GGA-PBEsol gives pyrochlore Bi₂Os₂O₇ a volume of 12.5 Å³/atom.

Buckingham (force field) gives TiO₂ (titanium dioxide) (P6₃/mmc, #194) (under 4 GPa) a volume of 24.4 Å³/atom. As measured, TiO2 (P42/mnm) at ambient pressure has a volume of 10.40 Å³/atom (diffraction).

HSE predicts that Ba1 Li4 Y4 (I4/mmm, #139) has a heat of formation of 0.30 eV/atom.

MACE-MPA-0 (machine-learned potential) gives Ge1 Mo1 O4 (P4̄2₁m, #113) a VRH shear modulus G of 91.67 GPa, a Young's modulus (Voigt–Reuss–Hill average) of 238.3 GPa, an elastic constant C11 of 257.7 GPa, an elastic constant C12 of 169.1 GPa, an elastic constant C13 of 136.7 GPa and an elastic constant C33 of 403.6 GPa.

r²SCAN gives In1 La2 Ni2 (P4/mbm, #127) (+3.6% (100) biaxial strain) a DOS near EF (about ±0.2 eV) of 0.739 states/eV per atom, an E_strain of 13.92 meV/atom and an average in-plane stress (tensile positive) of 2.800 GPa.

HSE gives Ag6Cu (R-3) an incompressibility of 91 GPa.

r2SCAN+D3(BJ)-ATM+SOC predicts that TaSbRh6 (P4/mmm) has a DOS near EF (about ±0.2 eV) of 0.566 states/eV per atom.

GGA-PBEsol predicts that fcc Ir (Fm-3m) (+3% shear strain between [110] and [001]) has a theoretical band gap of 0.00 eV. Experiment gives unstrained Ir (Fm-3m) a band gap of 0 eV (a metal, no gap).

r²SCAN gives C3 Nb2 Ta2 Ti2 (C2/m, #12) (+1.5% (001) biaxial strain, out-of-plane dimension fixed) a theoretical band gap of 0.00 eV.

GGA-PBEsol predicts that Al2 Bi3 O9 Ru1 (P3̄m1, #164) has a heat of formation of -1.65 eV/atom.

LDA predicts that Cs4CdZnSn2 (C2/m) has a volume of 39.9 Å³/atom.

LDA gives Au1 Hf1 Mn1 Rh1 (F4̄3m, #216) a total magnetic moment per atom of 1.07 μB/atom.